DFT results

In experiments on MgTiO3 (R-3), the formation enthalpy is -1572 kJ/mol (powder, 298 K, quoted from thermochemical tables). When orthorhombic perovskite magnesium titanate [Pnma, no. 62] is calculated with r2SCAN, the energy of formation is -3.21 eV/atom. When Sr6AgIn [I4/mmm, no. 139] (uniaxially strained by +1.5% along [110]) is calculated with OFR2, the density of states within about 0.2 eV of the Fermi level is 1.024 states/eV per atom. We ran HSE06 on CoSi2 (cobalt disilicide) [P6/mmm, no. 191] and found that its theoretical band gap is 0.00 eV. When CrTe2 (chromium ditelluride) [Pnnm, no. 58] is calculated with OFR2 (remark: not the ground state), the density of states within about 0.2 eV of the Fermi level is 0.495 states/eV per atom and the largest spin moment on one atom is 2.557 μB. When Ta2ReS4Se2 [P3m1, no. 156] is calculated with LDA, the net moment is 0.00 μB/atom. We ran PBEsol+DMFT on CoNiRu6 [Cmmm] and found that its largest lasting moment of a d shell in the paramagnet is 1.313 μB, its largest instantaneous moment of a d shell is 1.804 μB and its mass enhancement of the quasiparticles is 2.175. When HfSSe [P6_3mc, no. 186] is calculated with HSE06, the theoretical smallest direct gap is 2.405 eV. We ran PBEsol on Nb7Co6 [R-3m, no. 166] (uniaxially strained by +0.5% along [11-20]) and found that its density of states within about 0.4 eV of the Fermi level is 1.072 states/eV per atom, its energy relative to the unstrained cell is 0.230 meV/atom and its uniaxial stress, positive in tension is 1.539 GPa. In the lab, MoN (hexagonal delta, P63mc) shows a bulk modulus of 335 GPa (powder, synchrotron XRD in diamond-anvil cell). When MoN (molybdenum mononitride) [P6_3/mmc, no. 194] is calculated with PBEsol, the bulk modulus is 383 GPa. We ran Stillinger-Weber (force field) on Hg2Zn3Se2STe2 [P1, no. 1] (Cm ordering, 46% unlike pairs) and found that its volume is 26.3 Å³/atom. We ran r2SCAN on ScIrCoSi [F-43m, no. 216] and found that its volume is 13.8 Å³/atom. When Cd6S5Se [R3m, no. 160] is calculated with r2SCAN, the hole mass (harmonic mean over directions) is 0.433 m_e. We ran PBEsol on U3Fe2NiAl3 [P-62m, no. 189] (remark: doubtful) and found that its density is 11.10 g/cm³, its mean distance to the nearest neighbour is 2.591 Å, its lattice constant a is 6.541 Å, its lattice constant c is 3.899 Å and its mean distance from the Fe site to its 9 nearest neighbours is 2.689 Å. When NbMnNiAl [F-43m, no. 216] (at the lattice parameters of NbMnIrAl) is calculated with LDA, the density of states within about 0.2 eV of the Fermi level is 0.873 states/eV per atom, the mean Fermi velocity is 2.651 10⁵ m/s and the largest spin moment on one atom is 0.000 μB. We ran PBEsol on Y5CuIn4 [P4/mmm] and found that its density of states within about 0.2 eV of the Fermi level is 0.688 states/eV per atom. When Mg2Pd5Ag3Au2 [Cm] (at 7.5 GPa) is calculated with PBEsol, the volume is 15.0 Å³/atom. When AuInGeSe2S2 [C2] (-1.6% uniaxial strain along [100]) is calculated with HSE06, the lattice constant a is 7.771 Å, the lattice constant b is 11.00 Å, the lattice constant c is 5.557 Å, the density is 5.853 g/cm³, the mean distance to the nearest neighbour is 2.347 Å and the shortest distance from Ge to its first shell of neighbours is 2.233 Å. We ran PET-OMat-S (machine-learned potential) on IrAgPtNiAl4 [Pmmm, no. 47] and found that its bulk modulus is 156 GPa. When BiSF [P6_3mc, no. 186] (at the lattice parameters of BiSeF) is calculated with r²SCAN+D3(BJ), the hole mass (harmonic mean over directions) is 0.842 m_e, the shear modulus (Hill average) is 12.47 GPa, the Young's modulus (Hill average) is 31.22 GPa, the elastic constant C11 is 93.27 GPa and the elastic constant C12 is 28.30 GPa. When Co2Pd4Ni3 [C2/m, no. 12] is calculated with PBEsol, the density of states within about 0.2 eV of the Fermi level is 1.209 states/eV per atom, the spin polarisation near the Fermi level is -72.38 % and the largest spin moment on one atom is 1.878 μB. When MnHfF6 [Fm-3m] (spins tetrahedral) is calculated with LDA, the net moment is 0.00 μB/atom. When Ge3SeTe2 [I4/mmm] is calculated with GW (G₀W₀@HSE06) (remark: doubtful: the gap is so narrow that the bands may be crossed or inverted), the theoretical band gap is 0.14 eV. When AlSe (aluminum monoselenide) [I4/mmm, no. 139] is calculated with LDA, the energy of formation is -0.60 eV/atom. We ran PET-OMat-S (machine-learned potential) on Cs2ScI5 [P4/mmm, no. 123] and found that its volume is 52.7 Å³/atom. We ran r2SCAN on Mg7Sn [Fm-3m] (+1% biaxial strain in the (001) plane) and found that its density is 2.641 g/cm³, its mean distance to the nearest neighbour is 3.169 Å, its shortest distance from Mg to its first shell of neighbours is 3.169 Å, its longest distance from Mg to its first shell of neighbours is 3.199 Å and its strain normal to the (001) plane is -0.910 %. We ran HSE06 on CaRhSe3 [Cmcm, no. 63] and found that its theoretical band gap is 0.00 eV. We ran vdW-DF2 on PtPdAgGa [P4mm, no. 99] and found that its volume is 17.5 Å³/atom. We ran r2SCAN on CeAgCd2 [P4_2/mmc, no. 131] and found that its net moment is 0.36 μB/atom. When Ni2AgSn [Amm2, no. 38] is calculated with r2SCAN, the lattice constant a is 4.369 Å, the lattice constant b is 5.432 Å, the lattice constant c is 9.830 Å, the density is 9.791 g/cm³ and the mean distance to the nearest neighbour is 2.635 Å. When Mn4Ni5 [I4/mmm, no. 139] is calculated with PBEsol (remark: not the ground state), the volume is 11.2 Å³/atom. Experimentally, Sc2O3 (Ia-3) has a volume of 11.96 Å³/atom (diffraction). When Sc2O3 (scandium oxide) [P-3m1, no. 164] is calculated with r2SCAN, the volume is 11.1 Å³/atom. We ran PET-OMat-S (machine-learned potential) on CoPt3 [P4/nmm] and found that its lowest optical phonon at the zone centre (negative if imaginary) is 40.38 cm⁻¹.